Simulation summary

With AM05, we obtain for SrPdSn3 (I4mm) an average DOS within approximately ±0.2 eV of the Fermi level of 0.344 states/eV per atom.
With DFT-PBEsol, we obtain for LaYAl2 (Amm2, #38) a mean atomic volume of 25 Å³/atom.
With DFT (r2SCAN), we obtain for NaV2S2O (P4/mmm, #123) an average DOS within approximately ±0.4 eV of the Fermi level of 0.280 states/eV per atom and a highest spin moment of any atom of 1.681 μB.
With DFT (LDA), we obtain for SrPb2SnTe3S (Pm) a CBM effective mass of 0.36 m_e.
With DFT-PBEsol, we obtain for V2FePt5 (Cmmm) (remark: doubtful) a mean atomic volume of 14 Å³/atom.
With hybrid DFT (HSE06), we obtain for LiScO2 (lithium scandium oxide) (R-3m, #166) a calculated VBM–CBM gap of 5.3 eV.
With SevenNet-0 (machine-learned potential), we obtain for Au2In3Bi2 (Fmm2) (remark: doubtful: it relaxed to a cell whose proportions differ from the given one's by over 8%) a formation energy from the elements of 0.0 eV atom⁻¹.
Calculations on CaB6 (calcium boride) (Pm-3m, #221) with DFT-PBEsol yield a K_0 of 153 GPa. In experiments on it, the bulk modulus is 170 GPa (powder, synchrotron XRD in a diamond anvil cell at room temperature).